SevenNet-0 (machine-learned potential) gives CaGe [Cmcm, no. 63] a cell volume per atom of 25.1 Å^3/atom.
r2SCAN predicts that LiNbO3-type lithium tantalate has a cell volume per atom of 10.5 Å^3/atom. Measurements on it find a volume of 10.56 Å³/atom (diffraction).
PBE predicts that Ga2SiTe [P3m1, no. 156] has a cell volume per atom of 26.8 Å^3/atom.
PBE gives Sm [R-3m] a cell volume per atom of 38.4 Å^3/atom. Measurements on it find a volume of 33.12 Å³/atom (diffraction).
LDA gives InAlSeTe [Pm] a cell volume per atom of 28.9 Å^3/atom.
LDA gives BaSrTiSnO6 [Pmm2] a cell volume per atom of 12.6 Å^3/atom.
PBEsol gives AlZrHf2 [Pmm2, no. 25] a cell volume per atom of 20.3 Å^3/atom.
MACE-MPA-0 (machine-learned potential) gives chalcopyrite CuGaS2 [I-42d] a cell volume per atom of 19.2 Å^3/atom. As measured, it has a volume of 18.72 Å³/atom (diffraction).